How well do first-principles methods describe C11H4F3NS (P-1)?

### Volume
| source | value | notes |
|---|---|---|
| lab | 11.55 Å³/atom | 150 K, diffraction |
| r²SCAN+rVV10 | 11.07 Å³/atom | calculated |